According to HSE06@PBE, trigonal GaAl$_2$As$_3$(11$\bar{2}$0) surface (P3m1) (4.0 Å thick) has an ionisation energy of 5.89 eV.
According to PBEsol, orthorhombic scandium sesquioxide (Pbcn) has a CBM effective mass of 1.39 m0.
At the PBEsol level, vanadium incorporated on the tantalum sublattice (next to 4 Fe and 4 Ta) in cubic Ta$_3$Fe (Fm$\bar{3}$m) (1 in every 24 substituted) shows a length of lattice vector a of 6.272 Å, a mean dopant–neighbour distance over the 8 closest atoms of 2.684 Å and a change in average atomic volume of -0.826 %.
At the SevenNet-0 (machine-learned potential) level, rhombohedral nickel monogermanide (R$\bar{3}$m) shows a mean atomic volume of 13.6 Å^3/atom. As measured, NiGe (Pnma) has a volume of 13.40 Å³/atom (diffraction).
According to PBE, hexagonal MgMn$_6$Al$_2$GaAs$_3$ (P$\bar{6}$m2) has a mass density of 6.213 g/cm^3, an average nearest-neighbour interatomic distance of 2.565 Å, a length of lattice vector a of 5.104 Å, a c-axis length of 8.322 Å, an average distance d$_{avg}$ from Ga to the 6 nearest atoms of 2.567 Å and an average distance d$_{avg}$ from Al to the 6 nearest atoms of 2.549 Å.
According to SevenNet-l3i5 (machine-learned potential), orthorhombic La$_2$Cu$_2$Cd (Cmmm) has a bulk modulus B$_0$ of 52 GPa.
At the r²SCAN level, orthorhombic MgZn$_3$F$_8$ (Immm) (remark: doubtful) shows a direction-averaged hole mass m$_h$ (harmonic mean) of 2.402 m0.
At the PET-OMAD-S (machine-learned potential) level, trigonal PbSnSSe (P3m1) shows a wavenumber of the lowest-lying optical phonon at the Brillouin zone centre (negative if imaginary) of 37.42 cm^-1.
According to PBEsol, orthorhombic WMoN$_2$ (Pmc2$_1$) has a length of lattice vector a of 2.837 Å, a unit-cell parameter b of 4.933 Å and a c-axis length of 5.672 Å.
At the PET-OMat-S (machine-learned potential) level, NiAgAl2 (C2/m) shows a wavenumber of the lowest-lying optical phonon at the Brillouin zone centre (negative if imaginary) of 98.21 cm^-1.
According to LDA, rhombohedral Si$_2$CGe (R3m) has an electronic density of states near the Fermi level (within about 0.4 eV) of 0.216 states/eV per atom.
According to PBEsol, the (001) surface of CaMgSi (Pnma) (8.2 Å film) has an ionisation energy of 2.69 eV.